{"formula": "n = 2 Ruddlesden–Popper Sr3Ti2O7", "case": "+1.6% biaxial strain in the (001) plane", "xc": "HSE06", "calculated band-gap energy [eV]": 3.33, "expt.": "unstrained Sr3Ti2O7 (I4/mmm): band gap 3.44 eV (powder, 295 K, diffuse reflectance)"}